DFT results

1. ordered Sn₀.₂₅Ge₀.₆₂₅Si₀.₁₂₅ [R3m]: DFT-LDA mean atomic volume 24.2 Å³/atom
2. Ti₂RuSeS₂ [C2]: GGA-PBEsol mean atomic volume 15.0 Å³/atom
3. CaC2-type SrC₂: GGA-PBEsol mean atomic volume 18.5 Å³/atom; vs experiment: volume = 19.09 Å³/atom (diffraction)
4. Sc₅AlN₆ [C2/m], uniaxially strained by +1% along [100]: GGA-PBE mean atomic volume 11.1 Å³/atom
5. HfWO₄ [P4/mmm]: GGA-PBE mean atomic volume 10.5 Å³/atom
6. Ti₄CN₃ [Pmmm]: DFT-LDA mean atomic volume 9.2 Å³/atom
7. HfSiC2 [R3m]: GGA-PBEsol mean atomic volume 13.0 Å³/atom
8. rhodochrosite (MnCO₃): SevenNet-l3i5 (machine-learned potential) mean atomic volume 10.8 Å³/atom; vs experiment: volume = 10.28 Å³/atom (diffraction)